Within MACE-MPA-0 (machine-learned potential), GaScO₃ [No. 148] is found to have a heat of formation of -2.73 eV per atom.
ordered CuS₀.₇₅Se₀.₂₅ [No. 115] was studied in MACE-MPA-0 (machine-learned potential), where its heat of formation equals -0.19 eV per atom.
Within r2SCAN-L, UNi5Al2 [I4/mmm] (remark: doubtful: it includes the strain energy of another functional's geometry) is found to have a heat of formation of -0.40 eV per atom.
SnGe2Se3 [P21/m] was studied in MACE-MPA-0 (machine-learned potential) (remark: doubtful: it includes the strain energy of another functional's geometry), where its heat of formation equals -0.27 eV per atom.
SnPd₂S₆ [No. 12] was studied in r2SCAN meta-GGA (remark: doubtful: it includes the strain energy of another functional's geometry), where its heat of formation equals -0.35 eV per atom.
Within SevenNet-0 (machine-learned potential), Cu4Se [P-421c] is found to have a heat of formation of 0.16 eV per atom.
AlIrZrBe [No. 215] was studied in DFT (PBEsol), where its heat of formation equals -0.49 eV per atom.
Ca3CoC4 [C2/m] was studied in DFT (PBEsol), where its heat of formation equals -0.09 eV per atom.
Within PET-OMAD-S (machine-learned potential), ordered ZnS₀.₆₂₅Se₀.₂₅Te₀.₁₂₅ [No. 156] is found to have a heat of formation of -0.70 eV per atom.
TiN [P-6m2] was studied in r2SCAN meta-GGA, where its heat of formation equals -1.64 eV per atom. Experimentally, TiN (B1, Fm-3m) has a formation enthalpy of -337.9 kJ/mol (298.15 K).
Pb7Si2C3 [P3m1] was studied in r2SCAN meta-GGA, where its heat of formation equals 0.73 eV per atom.
Al₂Ag₇ [No. 164] was studied in LAK (remark: doubtful: it includes the strain energy of another functional's geometry), where its heat of formation equals 0.12 eV per atom.
ordered MoS₀.₂₅Se₁.₅Te₀.₂₅ [No. 8] was studied in rev-vdW-DF2, where its heat of formation equals -0.66 eV per atom.
Within r2SCAN meta-GGA, NbCaBa₂S₆ [No. 12] is found to have a heat of formation of -1.75 eV per atom.
Within HSE06 hybrid DFT, SnRhTe [No. 14] is found to have a heat of formation of -0.69 eV per atom.
AlAg₇ [No. 139] was studied in OFR2 (remark: doubtful: it includes the strain energy of another functional's geometry), where its heat of formation equals -0.02 eV per atom.
Within AM05, GeBi4Se7 [P-3m1] (remark: doubtful: it includes the strain energy of another functional's geometry) is found to have a heat of formation of -0.35 eV per atom.
Within DFT (PBEsol), Hf₂Te [No. 63] is found to have a heat of formation of -0.37 eV per atom.
Within MACE-MPA-0 (machine-learned potential), Ga₃Ba₄Ge [No. 25] is found to have a heat of formation of -0.44 eV per atom.
Within HSE06 hybrid DFT, NaP₃O₄Br₂ [No. 38] is found to have a heat of formation of -0.91 eV per atom.
Hf3Al [Pm-3n] was studied in PET-MAD-S 1.6 (machine-learned potential), where its heat of formation equals -0.17 eV per atom.
Within vdW-DF3-opt2, AuTi₅ [No. 123] (remark: doubtful: it includes the strain energy of another functional's geometry) is found to have a heat of formation of -0.15 eV per atom.
La₄SbP₂Se [No. 10] was studied in r2SCAN+SOC, where its heat of formation equals -1.90 eV per atom.
Sn₄Ge₂S₃Te₃ [No. 10] was studied in DFT (PBEsol), where its heat of formation equals -0.21 eV per atom.
Zn₄HgMgTe₆ [No. 156] was studied in r2SCAN meta-GGA, where its heat of formation equals -0.56 eV per atom.
Within SOGGA, naphthalene (C₁₀H₈) (remark: doubtful: it includes the strain energy of another functional's geometry) is found to have a heat of formation of 0.01 eV per atom. Measurements on C10H8 (P21/c) find a formation enthalpy of 78.53 kJ/mol, or 0.04522 eV/atom (298.15 K, combustion calorimetry).
Hg4SiGe3 [Pmm2] was studied in vdW-DF-cx (remark: doubtful: it includes the strain energy of another functional's geometry), where its heat of formation equals 0.32 eV per atom.
Within HSE06 hybrid DFT, U₂AsN₂ [No. 164] is found to have a heat of formation of -1.62 eV per atom.
Within r2SCAN meta-GGA, Zr6AlGaN2 [Amm2] is found to have a heat of formation of -1.17 eV per atom.
Within AM05, HgAsP [No. 156] (remark: doubtful: it relaxed to a cell whose proportions differ from the given one's by over 8%) is found to have a heat of formation of 0.07 eV per atom.
Within SevenNet-l3i5 (machine-learned potential), GaNaSbH [No. 186] is found to have a heat of formation of -0.23 eV per atom.
Within DFT (PBEsol), TiPtGeSi [No. 99] is found to have a heat of formation of -0.52 eV per atom.